Calculated properties

In the lab, RhSn2 (I4/mcm) shows a = 6.411, c = 5.654 Å (CuAl2 type). With B3LYP, we obtain for RhSn2 [I4/mcm] a unit cell dimension a of 6.561 Å and a c of 5.744 Å.
Measurements on ZnCO3 (R-3c) find a = 4.653, c = 15.025 Å (calcite type (smithsonite), 299 K, X-ray diffraction). With RPBE, we obtain for smithsonite (ZnCO3) [R-3c] a unit cell dimension a of 4.760 Å and a c of 15.631 Å.
In the lab, NdVO4 (I41/amd) shows a = 7.331, c = 6.436 Å (zircon, powder XRD Rietveld). Calculations on neodymium orthovanadate [I41/amd] with LAK yield a unit cell dimension a of 7.392 Å and a c of 6.500 Å.
In experiments on Ba2BiInSe5 (Cmc21), a = 4.328, b = 19.117, c = 13.181 Å (293 K, diffraction, on the paper's own axes). Calculations on Ba2BiInSe5 [Cmc21] with r²SCAN+D4 yield a unit cell dimension a of 4.329 Å, a lattice parameter b of 19.163 Å and a c of 13.284 Å.
As measured, Lu5Ge3 (P63/mcm) has a = 8.24, c = 6.17 Å (hexagonal). Calculations on Lu5Ge3 [P63/mcm] with revPBE+D3 yield a unit cell dimension a of 8.193 Å and a c of 6.089 Å.
Experimentally, CoCr2O4 (Fd-3m) has a = 8.34 Å (H1_1 (spinel type), diffraction). With HSEsol, we obtain for spinel CoCr2O4 [Fd-3m] a unit cell dimension a of 8.252 Å.
When CsAuBr3 (I4/mmm) is measured, a = 7.759, c = 11.308 Å (tetragonal distorted perovskite, powder X-ray diffraction). Calculations on tetragonal CsAuBr3 perovskite with LAK yield a unit cell dimension a of 7.912 Å and a c of 11.547 Å.
When Sm4GaSbS9 (Aea2) is measured, a = 13.64, b = 13.983, c = 14.166 Å (293 K, diffraction, on the paper's own axes). With r²SCAN+rVV10, we obtain for Sm4GaSbS9 [Aea2] a unit cell dimension a of 13.647 Å, a lattice parameter b of 14.004 Å and a c of 14.218 Å.
In the lab, MgS (Fm-3m) shows a = 5.19 Å (NaCl, 298 K). Calculations on B1 magnesium monosulfide with B3LYP yield a unit cell dimension a of 5.246 Å.
In the lab, LaTe (Fm-3m) shows a = 6.436 Å (diffraction). Calculations on NaCl-type lanthanum monotelluride with MS2 yield a unit cell dimension a of 6.425 Å.
In experiments on Pd2ZrGa (Fm-3m), a = 6.375 Å (polycrystal, powder XRD). With SCAN, we obtain for Pd2ZrGa [Fm-3m] a unit cell dimension a of 6.390 Å.
Calculations on LuCd4O(BO3)3 [Cm] with HSE06 yield a unit cell dimension a of 7.923 Å, a lattice parameter b of 15.750 Å, a c of 3.460 Å and a ∠(a, c) of 99.99 deg.
As measured, FeB (Pnma) has a = 5.51, b = 2.95, c = 4.06 Å (powder, room-temperature XRD, on the paper's own axes). With rVV10, we obtain for β-FeB [Pnma] a unit cell dimension a of 5.434 Å, a lattice parameter b of 2.947 Å and a c of 4.007 Å.
Experiment gives AgNbO3 (Pbcm) a = 5.547, b = 5.604, c = 15.642 Å (polycrystal, 295 K, on the paper's own axes). With BEEF-vdW, we obtain for silver metaniobate [Pbcm] a unit cell dimension a of 5.696 Å, a lattice parameter b of 5.763 Å and a c of 15.692 Å.
Experimentally, CeRu4P12 (Im-3) has a = 8.038 Å (X-ray diffraction). Calculations on CeRu4P12 [Im-3] with r2SCAN yield a unit cell dimension a of 8.065 Å.
With AM05, we obtain for Pb2V2O5(SeO3)2 [P-1] a unit cell dimension a of 6.877 Å, a lattice parameter b of 7.204 Å, a c of 9.910 Å, a unit-cell parameter α of 97.16 deg, a ∠(a, c) of 93.33 deg and an angle between the a and b axes of 95.50 deg.